K<sub>2</sub>SrZn<sub>2</sub>S<sub>4</sub> (C2/m)
functional: LAK
theoretical band gap: 2.76 eV

AgAlSe2O8 (C2/m)
functional: CAM-B3LYP
theoretical band gap: 7.00 eV

AuAlSe<sub>2</sub> (C2/m)
functional: GGA-PBEsol
theoretical band gap: 0.97 eV

Sn7C (P-43m)
functional: HISS
theoretical band gap: 0.00 eV

Ca2ScOsO6 (P21/c)
functional: r2SCAN+D3(BJ)-ATM
remark: not the ground state
theoretical band gap: 0.63 eV

Cu<sub>3</sub>Sn, film, in (111) orientation,, thickness of about 9 Å, with substitution of the outermost Sn by Pt
functional: WC
theoretical band gap: 0.00 eV

CuGeO<sub>3</sub> (P2<sub>1</sub>/c)
functional: HISS
theoretical band gap: 4.41 eV
expt.: CuGeO3 (Pmma): optical gap 3.5 eV (roughly, at an unstated temperature, from the absorption edge)

GdBiO<sub>3</sub> (Cm)
functional: HSE
theoretical band gap: 4.06 eV
expt.: GdBiO3 (fluorite-type cubic, Fm-3m): band gap 2.25 eV (powder, UV-Vis diffuse reflectance)

CaLaS2, (110) film, about 12 Å thick ({100} on the underlying cubic axes), with Sr for the outermost Ca
functional: HSE
theoretical band gap: 0.00 eV

CoCu(11-20) slab (R-3m), 5.0 Å thin film
functional: HSE
theoretical band gap: 0.00 eV

Cu<sub>2</sub>TeBr<sub>6</sub> (R-3), two-dimensional structure, 1L
functional: HISS
theoretical band gap: 2.97 eV

InTeS (P21/c), (001) surface, 13.2 Å film
functional: HSE
theoretical band gap: 1.05 eV

Ba<sub>2</sub>TiSnO<sub>6</sub> (P4/mmm)
functional: DD-r2SCANH
theoretical band gap: 4.68 eV

Sr<sub>8</sub>Ag (I4/mmm)
functional: HSE
theoretical band gap: 0.00 eV

Ag2In (I41/amd)
functional: HSE
theoretical band gap: 0.00 eV

TiNb<sub>3</sub>CN<sub>3</sub>(11-20) slab (R3m), 4.6 Å thin film
functional: HSE
theoretical band gap: 0.00 eV

Co<sub>3</sub>NiSe<sub>7</sub>S (Cm)
functional: rVV10
theoretical band gap: 0.00 eV

SrTl<sub>2</sub>O<sub>2</sub> (R-3m), two-dimensional structure, 1L
functional: HSE06+D3
theoretical band gap: 3.09 eV

Ca<sub>2</sub>Mg<sub>3</sub>La(110) slab (P4/mmm), 11.0 Å thin film
functional: HSE
theoretical band gap: 0.00 eV

LiTlSe<sub>2</sub>(110) slab (I-42d), 4.2 Å thin film
functional: r²SCAN
theoretical band gap: 1.71 eV

CaY<sub>4</sub>Pt<sub>5</sub> (P4/mmm)
functional: HSE
theoretical band gap: 0.00 eV

Hg<sub>2</sub>Mg<sub>2</sub>BeSe<sub>3</sub>Te<sub>2</sub> (Cm)
functional: GGA-PBEsol
theoretical band gap: 0.52 eV

Hf6CuZn5 (Immm), (001) surface, 20.7 Å film
functional: r2SCAN+SOC
theoretical band gap: 0.00 eV

Ru<sub>5</sub>PdGa<sub>6</sub>(001) slab (Immm), 19.1 Å thin film
functional: HSE
theoretical band gap: 0.00 eV